{"compound": "GaAlO3 (010)", "space_group": "Cc, #9", "system": "5.6 Å thick film", "method": "r²SCAN+rVV10", "ionization potential [eV]": 7.4}
{"compound": "Nb3Au2 (001)", "space_group": "I4/mmm, #139", "system": "22.7 Å thick film", "method": "DFT (LDA)", "work function [eV]": 5.1}
{"compound": "silicon(IV) oxide (SiO2)", "space_group": "P1, #1", "method": "PBEsol+D3(BJ)", "calculated widest gap near the Fermi level [eV]": 6.078, "calculated gap between filled and empty levels [eV]": 6.078, "experimental value": "SiO2 (P3221): optical gap = 8.5 eV (the onset of absorption, not the exciton's peak, at 80 K, by optical absorption, on a single crystal)"}
{"compound": "hexagonal antiperovskite NaBa3N (11-20)", "system": "12.5 Å thick film", "method": "DFT-PBEsol", "mean distance to the nearest neighbour [Å]": 2.982, "distance between the film's outermost nuclei [Å]": 11.96, "shortest distance between two atoms [Å]": 2.644}